DFT results

## gamma-TiAl, ε_[001] = -0.5%, uniaxial
DFT-HSE06 results
volume: 16.0 Å³/atom

## ZrCrIr₆ (P4/mmm)
DFT-r2SCAN results
remark: doubtful
volume: 14.7 Å³/atom

## Ag3Al5 (Cm), +1% biaxial strain in the (001) plane
DFT-PBEsol results
volume: 16.4 Å³/atom

## NbAsP (P2/c)
DFT-r2SCAN results
volume: 17.1 Å³/atom

## C₄H₁₁NO₂Se (Pmn2₁)
r2SCAN+D3(BJ) results
volume: 8.7 Å³/atom

## Ti3Ag3Au (Cmmm)
PET-OMat-S (machine-learned potential) results
volume: 17.2 Å³/atom

## Ir, (110) in-plane biaxial strain of -3%
rMS-RPBEl results
volume: 13.4 Å³/atom
lab value: unstrained Ir (Fm-3m): volume = 14.15 Å³/atom (diffraction)

## Ba₂AlBiO₆ (Fm-3m)
MACE-MPA-0 (machine-learned potential) results
volume: 14.1 Å³/atom

## Li3PtPd8 (R-3m)
DFT-PBEsol results
volume: 16.5 Å³/atom

## BaNiO₃ (P6₃mc)
DFT-PBEsol results
volume: 13.0 Å³/atom
lab value: volume = 13.20 Å³/atom (diffraction)

## PbMoF6 (P312)
PET-OMat-S (machine-learned potential) results
volume: 18.2 Å³/atom

## Zr2Nb2Ge3 (C2/m), +1.5% biaxial strain in the (001) plane
DFT-r2SCAN results
volume: 18.9 Å³/atom

## Al₄C₂SSe (I-4)
DFT-r2SCAN results
volume: 15.8 Å³/atom

## Y₃MnAl₃SiGe (P-6), ferromagnetic (10-10) sheets with alternating magnetization
DFT-PBEsol results
volume: 18.9 Å³/atom

## Y₂Au₃Si (Pmm2), (100) in-plane biaxial strain of +1.5%
DFT-r2SCAN results
volume: 21.3 Å³/atom

## W (Fm-3m)
DFT-PBEsol results
volume: 15.9 Å³/atom
lab value: W (Im-3m): volume = 15.85 Å³/atom (298 K, diffraction)

## Pt₈Pb (I4/mmm)
SevenNet-l3i5 (machine-learned potential) results
volume: 16.6 Å³/atom

## Pb₃CdSe₄ (Amm2), pressurized to 3 GPa
DFT (LDA) results
volume: 24.1 Å³/atom

## MgGa₂Te₄ (Ama2)
PET-OMat-S (machine-learned potential) results
volume: 33.6 Å³/atom

## LiAg₂TaSe₄ (I-4), ε_[100] = -3%, uniaxial
SG4 results
volume: 25.0 Å³/atom

## Ba₄AgAuO₆ (Cmcm), pressurized to 20 GPa
PET-OMAD-S (machine-learned potential) results
volume: 14.9 Å³/atom
lab value: Ba4AgAuO6 (Cmcm) at ambient pressure: volume = 18.22 Å³/atom (diffraction)

## RbMgCrCl₆ (P312), nonmagnetic calculation
DFT-r2SCAN results
volume: 27.8 Å³/atom

## Cs₃Cu₂I (P4/mmm)
DFT (LDA) results
volume: 36.3 Å³/atom

## Na₂BePbP₂ (P3m1)
DFT-HSE06 results
volume: 21.9 Å³/atom